Calculated properties

When orthorhombic MgSiN2 (100) (Pna21) (10.6 Å film) is calculated with GGA-PBEsol, the calculated direct band gap is 2.338 eV. Experimentally, MgSiN2 (Pna21) has a smallest direct gap of 6.35 eV (film, optical transmittance). When orthorhombic LiGaS2 (100) (16.4 Å film) is calculated with GGA-PBEsol, the calculated direct band gap is 2.447 eV. In the lab, bulk LiGaS2 (orthorhombic Pna21) shows a band gap of 4.15 eV (single crystal, optical absorption). When polar orthorhombic ZrO2 (100) (5.3 Å film) is calculated with HSE06@PBE (remark: doubtful: the cells may differ in a second way, such as a distortion that only some of them made, so their differences needn't come from the stated change), the calculated direct band gap is 5.628 eV. Experimentally, bulk ZrO2 (monoclinic, P21/c) has a smallest direct gap of 5.3 eV (electron energy loss spectroscopy). When rock-salt SrO (001) (Fm-3m) (7.7 Å film) is calculated with HSE06@PBE, the calculated direct band gap is 3.766 eV. When bulk SrO (NaCl structure, Fm-3m) is measured, the smallest direct gap is 5.79 eV (2 K, at X). When a nanosheet of Si3C5 (Cm) (1 layer) is calculated with LDA, the calculated direct band gap is 1.212 eV. When a nanosheet of InSbSTe2 (R3m) (3 layers) is calculated with HSE06@PBE, the calculated direct band gap is 1.150 eV. We ran HSE06@PBE on the (100) surface of Ga3Al2P4As (Imm2) (7.9 Å film) and found that its calculated direct band gap is 2.018 eV. When a nanosheet of PbBr2 (lead bromide) (P63mc) (2 layers) is calculated with HSE03, the calculated direct band gap is 3.415 eV. In the lab, bulk PbBr2 (Pnma) shows an optical gap of 3.97 eV (8 K, polarized reflectance). When GeSiO4 (100) (P-421m) (8.7 Å film) is calculated with HSE06@PBE, the calculated direct band gap is 4.647 eV. We ran HSE06@PBE on Al3PAsSb (Cm) and found that its calculated direct band gap is 1.482 eV. When a nanosheet of Ti2CO2 (I-4m2) (2 layers) is calculated with PBE+D3(BJ), the calculated direct band gap is 1.026 eV. When the (001) surface plane of CdHfO3 (cadmium hafnium oxide) (C2/m) (7.1 Å film) is calculated with LDA, the calculated direct band gap is 2.662 eV.